Computed values

Formula & Space group & Case & experiment & Theory & Remark & Result \\
\hline
Fe-Co compound FeCo$_{7}$ & Fmmm, no. 69 & biaxially strained by -3% in the (010) plane, cell otherwise fixed & - & PBE & - & average nearest-neighbour interatomic distance 2.406 Å; shortest Fe–neighbor distance in the first coordination shell 2.422 Å; distance from iron to the furthest atom in its first coordination sphere 2.466 Å \\
Rh-Co-Al compound RhCoAl$_{2}$ & C2/m, no. 12 & - & - & PET-OMat-S (machine-learned potential) & not the ground state; without LO-TO splitting & ω$_{max}$(Γ) 366 1/cm \\
CsHgSbSe$_{3}$ & Cmc2$_{1}$, no. 36 & (100) plane strained biaxially by +1% & - & PET-OMat-S (machine-learned potential) & - & energy relative to the unstrained structure 0.539 meV atom⁻¹; direction-averaged in-plane stress σ$_{ip}$ (positive for tension) 0.253 GPa \\
Zr-Co-Au-In compound Zr$_{2}$CoAuIn & Cmmm, no. 65 & - & - & AM05 & doubtful: it includes the strain energy of another functional's geometry & E$_{form}$ -0.54 eV/atom \\
rock-salt BaTe & Fm-3m & - & volume = 42.62 Å³/atom (diffraction) & PBEsol & - & V/N 41.9 Å³/atom \\
β-CuCl & - & (0001) plane strained biaxially by +1% & - & GFN1-xTB (tight binding) & - & lowest ω$_{opt}$(Γ) (< 0 if imaginary) 50.27 1/cm \\
scandium indium nitride (Sc$_{4}$In$_{3}$N$_{7}$) & R$\bar{3}$m, no. 166 & R$\bar{3}$m ordering, 14% unlike pairs & - & vdW-DF & - & configurational energy relative to the ordered R$\bar{3}$m structure containing 29% unlike pairs -5.678 meV atom⁻¹ \\
KO3Cl phase II & R3m & on the lattice of KO3Br & unstrained KO3Cl (P21/m): band gap = 8.0 eV (reflection and photoemission yield spectra) & GW (G0W0 from PBE) & - & calculated lowest direct bandgap 8.575 eV \\
Cs$_{2}$CuAsCl$_{6}$ & Fm$\bar{3}$m, no. 225 & - & - & PBE & - & V/N 27.1 Å³/atom \\
AgAu4Al & P-6m2 & - & - & WC & - & electronic density of states near the Fermi level (within about 0.2 eV) 0.285 states/eV per atom \\
platinum tin sulfide (PtSn$_{2}$S$_{6}$) & - & 2D sheet & - & WC & - & VBM depth below vacuum 6.35 eV \\
WPtS$_{2}$Se$_{2}$ & C2/m, no. 12 & - & - & MACE-MPA-0 (machine-learned potential) & doubtful: it includes the strain energy of another functional's geometry & E$_{form}$ -0.19 eV/atom \\
yttrium tantalum oxide (Y$_{3}$TaO$_{7}$) & Cmcm, no. 63 & at p = 8 GPa & - & PBEsol & - & hole conductivity effective mass (directional harmonic mean) 1.820 mₑ \\
IrAl2 & P4/mmm & +1% uniaxial strain along [110] & - & PBEsol & - & mean strain normal to the load axis -0.354 % \\
Ba3ZrSn2O9 & P4/mmm & +1.2% biaxial strain in the (001) plane & - & PBE & - & hole conductivity effective mass (directional harmonic mean) 1.991 mₑ; energy relative to the unstrained structure 3.450 meV atom⁻¹; direction-averaged in-plane stress σ$_{ip}$ (positive for tension) 3.317 GPa \\
rock-salt KI & - & - & melting point = 958 K & r2SCAN & - & hole conductivity effective mass (directional harmonic mean) 1.106 mₑ; melting temperature 850.2 K \\